MACE-MPA-0+D3(BJ) (machine-learned potential) gives magnesium zinc oxide (MgZn6O7) (space group No. 12) (-1.2% [010] uniaxial strain) an atomic volume of 9.8 Å^3/atom. PBEsol predicts that RbLiF2 (space group C2/c) (+1.6% uniaxial strain along [100]) has a computed minimum direct band gap of 6.345 eV. PBEsol predicts that barium strontium titanium oxide (BaSrTi2O6) (space group No. 225) has a formation energy per atom of -3.27 eV per atom. Measurements on unstrained SiO2 (P42/mnm) find an optical gap of 8.75 eV (single crystal, 290 K, optical absorption threshold). HSE06@PBE predicts that alpha-quartz SiO2 (space group P3221) (-0.5% biaxial strain in the (0001) plane) has a computed minimum direct band gap of 8.118 eV. PBEsol gives magnesium cadmium zinc oxide (MgCd2ZnO4) (space group No. 8) (under 10 GPa) an atomic volume of 12.9 Å^3/atom. PBE gives ordered Mg0.5Hg0.5Se (space group No. 160) (-0.8% equibiaxial strain in (0001)) an atomic volume of 28.5 Å^3/atom. PBE predicts that GaAl5N4As2 (space group No. 157) has a computed minimum direct band gap of 0.622 eV. vdW-DF-cx gives ordered Ge0.5Si0.5O2 (space group No. 5) an effective mass of electrons of 0.96 mₑ. PBEsol predicts that manganotapiolite (Ta2MnO6) (remark: doubtful) has a hole effective mass (harmonic mean over directions) of 1.601 mₑ. PBEsol gives mercury zinc telluride (Hg2ZnTe3) (space group No. 119) an atomic volume of 32.3 Å^3/atom. PET-OMat-S (machine-learned potential) predicts that the Mg-Pd-Ag compound Mg2PdAg (space group No. 123) (+1.2% equibiaxial strain in (110)) has a minimum optical phonon frequency ω_min at the Γ point (imaginary modes negative) of 86.14 cm^-1. PBEsol gives Cd2GeZnS4 (space group Amm2) (at 6 GPa) a D(E) averaged from about 0.2 eV below to about 0.2 eV above E_F of 0.120 states/eV per atom. PBEsol gives SiHfS4 (space group No. 65) a computed bandgap energy of 0.00 eV. PET-OMat-S (machine-learned potential) predicts that ZrScInC (space group P-6m2) has a formation energy per atom of -0.67 eV per atom. PBE gives ruthenium iron oxide (RuFeO3) (space group No. 160) a magnetization M of 0.00 μB/atom. r2SCAN gives SnPbF2Br2 (space group No. 99) (in the PbSnF2Cl2 lattice) an effective mass of electrons of 0.38 mₑ. r2SCAN gives tin titanium selenide (SnTi3Se8) (space group No. 81) a hole effective mass (harmonic mean over directions) of 1.329 mₑ. PET-MAD-S 1.6+D3(BJ) (machine-learned potential) gives barium hafnium lead oxide (Ba2HfPbO6) (space group No. 123) (+1% equibiaxial strain in (001)) an atomic volume of 15.3 Å^3/atom. RPBE predicts that the Co-Pt-Sn compound CoPt3Sn4 (space group No. 160) (remark: doubtful: it includes the strain energy of another functional's geometry) has a formation energy per atom of -0.22 eV per atom. PBE+U predicts that strontium manganese iridium oxide (Sr3MnIrO6) (space group No. 167) has a formation energy per atom of -2.48 eV per atom. PBE gives ScYSi2O7 (space group No. 5) (+1% equibiaxial strain in (010)) an atomic volume of 12.6 Å^3/atom. PBEsol gives titanium hafnium silicide (TiHfSi) (space group No. 194) (+2.4% equibiaxial strain in (0001)) (remark: without LO-TO splitting) a highest-frequency Γ mode without LO–TO splitting of 321 cm^-1. LDA predicts that Se3Cl2 (space group P21/c) has an atomic volume of 23.5 Å^3/atom. HSEsol predicts that YSc3Al2N6 (space group C2) (+2% biaxial strain in the (001) plane, other dimensions held) (remark: doubtful: the step to a band edge, which was taken from another method's bands, may not hold here) has a computed bandgap energy of 1.58 eV.